DFT results

1. SnGe4Si7 (Cm), +2.25% uniaxial strain along [010]: GFN1-xTB (tight binding) calculated Eg 0.19 eV
2. ZnGeN₂ (Ima2), P = 15 GPa: r²SCAN density of states within about 0.2 eV of the Fermi energy 0.049 states/eV per atom
3. rubidium fluoride (RbF) (P6₃/mmc): PBE (remark: without LO-TO splitting) maximum zone-center phonon frequency (no LO-TO splitting) 168 1/cm; vs measured: RbF (Fm-3m): highest zone-centre phonon = 156 cm⁻¹ (far-infrared reflection)
4. LiScS2 (P-6m2): MACE-MPA-0 (machine-learned potential) (remark: without LO-TO splitting) maximum zone-center phonon frequency (no LO-TO splitting) 271 1/cm
5. lithium gallium sulfide (LiGaS₂) (P3m1): PBEsol bulk modulus B 43 GPa
6. intermetallic CoAg₂Cu₅ (P3m1): LDA density of states within about 0.2 eV of the Fermi energy 0.541 states/eV per atom, spin polarisation near the Fermi level -42.51 %, maximum site-projected spin moment 1.762 μB
7. PdPtGeSi (Pm), P = 5 GPa: LDA density of states at the Fermi energy 0.251 states/eV per atom
8. calcium hafnium zirconium sulfide (Ca₂HfZrS₆) (R3), P = 4 GPa: PBE atomic volume 22.7 Å3/atom
9. HfSiO₄ (I-4m2): PBEsol (remark: doubtful) CBM effective mass 1.65 m_e
10. TlH₂F (P4/mmm): SevenNet-0 (machine-learned potential) atomic volume 17.2 Å3/atom
11. ordered PbS₀.₄Te₀.₆ (I4/mmm): HSEsol calculated minimum direct band gap 0.574 eV
12. TiTaRu2 (P4/mmm): PBEsol density of states within about 0.2 eV of the Fermi energy 0.774 states/eV per atom, average electron speed at the Fermi level 3.149 10⁵ m/s, polycrystalline shear modulus in the Voigt-Reuss-Hill approximation 79.07 GPa, VRH-averaged elastic modulus E 214.8 GPa, elastic tensor component C11 354.1 GPa, elastic tensor component C12 168.5 GPa
13. Bi₄PO₄I (C2/m): MACE-MPA-0 (machine-learned potential) atomic volume 21.4 Å3/atom
14. SiCO₄ (C2): LDA (remark: doubtful: it includes the strain energy of another functional's geometry) heat of formation -2.17 eV per atom
15. BaSrTa2O6 (Fm-3m): PBEsol atomic volume 13.3 Å3/atom
16. Ti3AlN (Pm-3m), +2% uniaxial strain along [110]: LDA wavenumber of the lowest-lying optical phonon at the Brillouin zone centre (negative if imaginary) 179.8 1/cm
17. ordered Hf₀.₅Zr₀.₅O₂ (Pc), +2.4% [010] uniaxial strain: PBEsol atomic volume 11.2 Å3/atom
18. AsI3 (R-3): rVV10 calculated Eg 2.05 eV; vs measured: band gap = 2.31 eV (90 K, indirect, optical absorption)
19. intermetallic PtCoNi₆ (P4/mmm): LAK density of states within about 0.2 eV of the Fermi energy 0.932 states/eV per atom, spin polarisation near the Fermi level -68.72 %, maximum site-projected spin moment 2.071 μB
20. Mo2N (I41/amd), +1.2% biaxial strain in the (001) plane: PBEsol perpendicular strain ε⊥ along the (001) normal -1.249 %
21. ordered CdTe₀.₅Se₀.₅ (P4mm): r2SCAN+rVV10 density of states within about 0.4 eV of the Fermi energy 0.149 states/eV per atom
22. AgLiTa2O6 (R3): PBE CBM effective mass 1.02 m_e
23. lead zirconium platinum selenide (Pb₃ZrPtSe₇) (I4mm): PBEsol density of states within about 0.4 eV of the Fermi energy 0.337 states/eV per atom
24. intermetallic Mo₃Fe₃Sn₂ (R-3m): MACE-MPA-0 (machine-learned potential) wavenumber of the lowest-lying optical phonon at the Brillouin zone centre (negative if imaginary) 76.15 1/cm